PuTl3 (space group Pm-3m, cubic), (111)-plane biaxial strain: +4.5%, cell clamped out of plane by HSE -> DOS near EF (about ±0.4 eV) 0.667 states/eV per atom, strain energy per atom -78.75 meV atom⁻¹, avg. in-plane stress (+ = tension) 2.703 GPa
Cd3Mg3S2Te4 (space group P3m1, trigonal) by GGA-PBEsol -> second-order elastic constant C13 30.94 GPa, second-order elastic constant C33 68.29 GPa, second-order elastic constant C44 11.31 GPa, Hill-averaged Poisson ratio 0.360, polycrystalline longitudinal elastic wave velocity vl 3.661 km/s, transverse wave speed cT in a polycrystalline solid 1.711 km/s
Ni4AgAl3 (space group P4/mmm, tetragonal) by PET-OMat-S (machine-learned potential) -> second-order elastic constant C44 98.95 GPa, Hill-averaged Poisson ratio 0.349, polycrystalline longitudinal elastic wave velocity vl 5.640 km/s, transverse wave speed cT in a polycrystalline solid 2.716 km/s, θD from elastic constants 391.2 K
Zr2Co3NiSi4 (space group C222) by PET-OMat-S (machine-learned potential) -> modulus of rigidity (Hill average) 85.86 GPa, E_VRH 220.3 GPa, Hill-averaged Poisson ratio 0.283, polycrystalline longitudinal elastic wave velocity vl 6.616 km/s, transverse wave speed cT in a polycrystalline solid 3.642 km/s, θD from elastic constants 506.2 K
MnCdS2 (space group P-4m2, tetragonal), fixed MnCoS2 cell by r2SCAN+rVV10 -> magnetization M 1.23 μB per atom
Pd2NiSi4 (space group C2/m, monoclinic), uniaxial strain ε = -0.8% along [100] by r²SCAN -> V/N 14.8 Å³ per atom
CsY2H7 (space group Cmmm, orthorhombic) by AK13 -> average high-frequency dielectric constant 2.855, n_avg (long-wavelength limit, mean over directions) 1.690
Ti3TaCo4Si4 (space group Pmm2, orthorhombic) by GGA-PBEsol -> V/N 12.7 Å³ per atom
MgCoPb (space group P4/nmm, tetragonal) by vdW-DF2 -> second-order elastic constant C33 80.49 GPa, second-order elastic constant C44 16.53 GPa, Hill-averaged Poisson ratio 0.295
SiGe3 (space group P3m1), +1.5% biaxial strain in the (0001) plane by SCAN -> V/N 22.7 Å³ per atom
BBr3 (space group P63/m), at 8 GPa by HSE06+D3 -> second-order elastic constant C33 66.03 GPa, second-order elastic constant C44 13.13 GPa, Hill-averaged Poisson ratio 0.294
CaPS3 (space group R-3, rhombohedral) by DD-RSH-CAM -> theoretical band gap 4.49 eV
Mn4VPtC2 (space group Immm, orthorhombic) by optB88-vdW -> DOS near EF (about ±0.2 eV) 1.037 states/eV per atom
cupric molybdate-III, under biaxial strain of -2% in the (001) plane by r²SCAN -> V/N 10.9 Å³ per atom; vs expt.: unstrained CuMoO4 (P-1): volume = 11.13 Å³/atom (diffraction)
BaFeSeO6 (space group C2, monoclinic), udud magnetic order by GGA-PBEsol -> largest local spin magnetic moment μ_spin 1.631 μ_B, energy relative to the FM-initialized state 18.96 meV per Fe atom
W3S2Se2Te2 (space group P3m1, trigonal), under biaxial strain of -1% in the (0001) plane by HSE12s (remark: doubtful: the gap is so narrow that the bands may be crossed or inverted) -> theoretical band gap 0.12 eV
cubic perovskite potassium tantalum oxide, under biaxial strain of +0.5% in the (110) plane by HSE -> theoretical band gap 3.47 eV; vs expt.: unstrained KTaO3 (perovskite, Pm-3m): band gap = 3.5 eV (approximate)
Ba2Pd6SiAs (space group R-3m, rhombohedral) by LDA -> DOS near EF (about ±0.2 eV) 0.412 states/eV per atom
InAlSb2 (space group R3m, rhombohedral), under biaxial strain of +2% in the (0001) plane by rev-vdW-DF2 (remark: doubtful: the gap is so narrow that the bands may be crossed or inverted) -> theoretical band gap 0.08 eV
lithium azide (space group R-3m, rhombohedral) by HSEsol -> theoretical band gap 4.82 eV
W3TaS2Se4Te2 (space group P3m1, trigonal) by vdW-DF2 -> theoretical band gap 0.00 eV
Pb3Ti2O5F4 (space group I4/mmm, tetragonal), under 8 GPa by GGA-PBEsol -> V/N 11.9 Å³ per atom
Cu2WO5 (space group C2/m, monoclinic) by PBEsol+DMFT -> theoretical band gap 2.72 eV
K2NiF4-type distrontium stannate (space group I4/mmm, tetragonal), under 1.5 GPa by MVS -> electron effective mass m* 0.37 m0